DFT results

PET-OMat-S (machine-learned potential) gives Pd3MgO6 (Cmmm) a bulk modulus of 168 GPa. MACE-MPA-0 (machine-learned potential) predicts that MgNiRuZr (F-43m, no. 216) has a bulk modulus of 133 GPa. When Ti3AlC (Pm-3m) is measured, the bulk modulus is 140.4 GPa (powder). PBEsol gives Ti3AlC (Pm-3m) a bulk modulus of 163 GPa. HSE06 gives Nb3W2 (R-3m, no. 166) a bulk modulus of 232 GPa. PBEsol predicts that O4WY (Cmmm, no. 65) has a bulk modulus of 193 GPa. PET-MAD-S 1.6+D3(BJ) (machine-learned potential) gives LiRhS2 (P-3m1, no. 164) a bulk modulus of 81 GPa. PET-MAD-S 1.6 (machine-learned potential) predicts that ordered MgSe0.5Te0.5 (R-3m, no. 166) has a bulk modulus of 55 GPa. PBEsol predicts that NbO4Sc (Pnc2, no. 30) has a bulk modulus of 165 GPa. PET-MAD-S 1.6+D3(BJ) (machine-learned potential) predicts that Po3Se8Te (P2/m, no. 10) has a bulk modulus of 28 GPa. SevenNet-0 (machine-learned potential) gives CdF6LaRb (P312, no. 149) a bulk modulus of 20 GPa. MACE-MPA-0 (machine-learned potential) gives TiMo2NbC2 (Pm) a bulk modulus of 242 GPa. PBEsol predicts that CsKAgSb (P21/m) has a bulk modulus of 18 GPa.